Simulation summary

r2SCAN+rVV10 predicts that KScO2 (space group R-3m) has a V/N of 13.5 Å3/atom. DFT (r2SCAN) gives ZrGe (space group Fm-3m) a formation energy per atom of -0.85 eV/atom. DFT (r2SCAN) predicts that Ta28O33 (space group Cmmm) has a calculated bandgap energy of 0.00 eV. DFT (r2SCAN) gives NaRh6In5 (space group C2/m) a formation energy per atom of -0.43 eV/atom. hybrid DFT (HSE06) gives WSeS (space group P-3m1) a calculated smallest direct band-gap energy Eg,dir of 1.51 eV and a calculated band gap including spin-orbit coupling of 0.90 eV. As measured, WSeS (P3m1) has an optical gap of 1.89 eV (film, 1 layer, 4 K, reflectance contrast and photoluminescence). As measured, WSeS (alloy, P63/mmc) has an optical gap of 1.77 eV (1 layer, micro-photoluminescence peak). the study of doping limits (r2SCAN+rVV10, against HSE06's band edges) gives InGa3Te4 (space group Pm) a p-type Fermi-level pinning energy above the valence-band maximum of -0.46 eV and an n-type Fermi-level limit below EC of 0.12 eV. DFT (r2SCAN) predicts that the (111) surface of HfTiSiN4 (space group P4122) has a surface energy γ of 1.67 J m⁻². DFT (r2SCAN) predicts that La3Cu3Sb4 (space group I-43d) has a mass per unit volume of 7.53 g cm⁻³, a formation energy with respect to competing phases of -6 meV/atom and a cohesion energy of 4.31 eV/atom. r2SCAN+rVV10 predicts that BaScPt3 (space group P-3m1) has a mass per unit volume of 12.10 g cm⁻³, a formation energy with respect to competing phases of 170 meV/atom, a cohesion energy of 5.86 eV/atom and a DOS(EF) of 0.62 per eV per atom. DFT (r2SCAN) predicts that the (112) facet of Zr2Si (dizirconium silicide) (space group I4/mcm) has a surface energy γ of 2.15 J m⁻². r2SCAN+rVV10 gives V16Mo16O87Se (space group Cm) a formation energy per atom of -2.18 eV/atom. DFT (r2SCAN) gives NaSrScMoO6 (space group Pc) a mass per unit volume of 4.68 g cm⁻³, a formation energy with respect to competing phases of 63 meV/atom and a cohesion energy of 5.80 eV/atom. r2SCAN+rVV10 gives Nb2SiTe4 (space group P2_1/c) a total magnetic moment per atom of 0.00 Bohr magnetons per atom. DFT (r2SCAN) predicts that V2WS4 (space group P-1) has a shear modulus G of 66 GPa and an E of 160 GPa. hybrid DFT (HSE06) predicts that YCuMg2W4O16 (space group P2/c) has a V/N of 11.7 Å3/atom. DFT (r2SCAN) predicts that the (100) surface of Sr12Ga4Al10O32Te (space group I-4) (remark: perhaps lowered by a distortion) has a surface energy γ of 1.42 J m⁻².